r2SCAN+U gives perovskite KCoF3 (space group Pm-3m) a lattice parameter a of 4.064 Å. Experimentally, KCoF3 (Pm-3m) has a = 4.08 Å (perovskite, cubic or pseudocubic cell). vdW-DF-cx predicts that dolomite calcium magnesium carbonate has a lattice parameter a of 4.827 Å and a unit-cell parameter c of 15.905 Å. Experiment gives it a = 4.804, c = 16.006 Å (dolomite, single crystal, natural, Ca1.001Mg0.986Fe0.010Mn0.002). BLYP gives CsCl-type CdTm a shear modulus of a randomly oriented polycrystal of 23.0 GPa, an effective isotropic Young modulus Y of 60.5 GPa, a polycrystalline Poisson's ratio ν of 0.315, a single-crystal elastic constant C11 of 70.4 GPa, a single-crystal elastic constant C12 of 46.6 GPa and a single-crystal elastic constant C13 of 46.6 GPa. r2SCAN with spin-orbit coupling, by independent particles and with the shift to HSE06's gap, at 589 nm gives greenockite (cadmium sulfide) (geometry optimized at the r²SCAN+rVV10 level) a refractive index of 2.47 and a birefringence of 0.00268. As measured, it has a refractive index of 2.32 and a size of the birefringence of 0.017 (single crystal, at 1400 nm). DFT (PBEsol) gives Ni2MnIn (space group Fm-3m) a lattice parameter a of 5.959 Å. As measured, it has a = 6.075 Å (diffraction). r2SCAN+D3 gives Ca5(BO3)3F (space group Cm) an E<sub>form</sub> of -3.27 eV/atom. SCAN predicts that Laves phase Bi<sub>2</sub>Cs (space group Fd-3m) has a lattice parameter a of 9.688 Å. When Bi2Cs (Fd-3m) is measured, a = 9.746 Å (C15). r2SCAN+rVV10 predicts that zinc selenite (ZnSeO<sub>3</sub>) (space group Pbca) has a lattice parameter a of 6.177 Å, a b lattice parameter of 11.999 Å and a unit-cell parameter c of 7.091 Å. In the lab, ZnSeO3 (Pbca) shows a = 6.225, b = 11.976, c = 7.188 Å (diffraction, on the paper's own axes).